Simulation summary

Crystal	Symmetry	Method	Remark	Result	measured
AlCrCo2	Fm-3m	r²SCAN	-	largest atom-resolved magnetic moment 1.53 μ_B; μ_0M_s 0.77 T; magnitude of the spin polarisation of the Fermi-level density of states 97 %; energy by which FM order is favored over the best competing order 33 meV per magnetic atom	saturation moment per atom 0.388 μB (at 4.2 or 5 K)
NiGeO2	P21	r²SCAN+U	-	largest atom-resolved magnetic moment 1.53 μ_B; μ_0M_s 0.00 T; energy by which FM order is favored over the best competing order -34 meV per magnetic atom	-
MnPb3K2O8	R3m	HSE	-	largest atom-resolved magnetic moment 4.20 μ_B; μ_0M_s 0.00 T; energy by which FM order is favored over the best competing order -2 meV per magnetic atom	-
Gd4Te7	P-42m	r²SCAN	the magnetic order is undecided	largest atom-resolved magnetic moment 7.06 μ_B; μ_0M_s 0.00 T; magnitude of the spin polarisation of the Fermi-level density of states 0.00 %; energy by which FM order is favored over the best competing order -2 meV per magnetic atom	-
RuNd2LiO6	P21/c	r²SCAN+rVV10	4f moments left out	largest atom-resolved magnetic moment 1.55 μ_B; μ_0M_s 0.00 T; energy by which FM order is favored over the best competing order -18 meV per magnetic atom	-
NiCeC2	Amm2	r²SCAN	the magnetic order is undecided	largest atom-resolved magnetic moment 0.76 μ_B; μ_0M_s 0.00 T; magnitude of the spin polarisation of the Fermi-level density of states 0.00 %	-
Mn2CaF6	P42/mnm	r²SCAN+U	-	largest atom-resolved magnetic moment 4.27 μ_B; μ_0M_s 0.00 T; energy by which FM order is favored over the best competing order -11 meV per magnetic atom	-
K2V3O8	P4bm	r²SCAN	the magnetic order is undecided	largest atom-resolved magnetic moment 0.61 μ_B; μ_0M_s 0.06 T; energy by which FM order is favored over the best competing order 0.0 meV per magnetic atom	ordered moment 0.72 μB (single crystal, for V, 1.6 K, single-crystal neutron diffraction)